{"compound": "rutile VO2", "system": "+0.75% biaxial strain in the (110) plane", "method": "DFT-PBEsol", "volume per atom [Å³ per atom]": 9.7, "experimental value": "unstrained VO2 (P42/mnm): volume = 9.77 Å³/atom (diffraction)"}
{"compound": "RbKAuBi", "space_group": "Ama2", "method": "DFT-HSE06", "computed E_gap [eV]": 1.34}
{"compound": "YLiS2", "space_group": "#141", "method": "r2SCAN+D3(BJ)-ATM", "formation energy from the elements [eV/atom]": -2.21}
{"compound": "ZnMgO2", "space_group": "#141", "system": "-2.25% biaxial strain in the (001) plane, other dimensions held", "method": "GW (G₀W₀@r2SCAN)", "computed E_gap [eV]": 4.39, "experimental value": "ZnMgO2 (alloy, P63mc): band gap = 4.5 eV (film)"}